HSEsol gives Mo2S3Se (space group #156) a computed widest gap near the Fermi level of 1.200 eV and a computed gap between filled and empty levels of 1.200 eV. Experimentally, Mo2S3Se (alloy, P63/mmc) has an optical gap of 1.79 eV (1 layer, photoluminescence). rVV10 predicts that Ru2Cl3Br3 (space group #38) has a lattice constant a of 5.820 Å, a lattice constant b of 10.82 Å and a lattice constant c of 6.258 Å. r2SCAN predicts that 2H-AlP(11-20) surface (9.7 Å slab) has an electron affinity of 3.7 eV. PBEsol gives a neutral O vacancy (next to 1 Cd and 3 Zn) in CdZn2O3 (space group P63mc) (36-atom cell, from the pure elements) a formation energy of 3.3 eV. r2SCAN gives δ′-Al3Li(111) surface (11.6 Å slab) (remark: doubtful) a density of states within about 0.2 eV of the Fermi level of 0.371 states/eV per atom. PBE gives AuCuSnBi intermetallic (space group #156) a density of states within about 0.2 eV of the Fermi level of 0.434 states/eV per atom, a shear modulus (Hill average) of 19.16 GPa, a Young's modulus (Hill average) of 52.83 GPa, an elastic constant C11 of 93.04 GPa, an elastic constant C12 of 66.34 GPa and an elastic constant C13 of 54.15 GPa. r2SCAN gives the zirconium hafnium silicide ZrHfSi2 (space group #11) a density of states within about 0.4 eV of the Fermi level of 0.262 states/eV per atom. HSE06@PBE gives galena (PbS) (space group Fm-3m) a computed widest gap near the Fermi level of 0.817 eV and a computed gap between filled and empty levels of 0.817 eV. Experimentally, PbS (Fm-3m) has a band gap of 0.42 eV (300 K).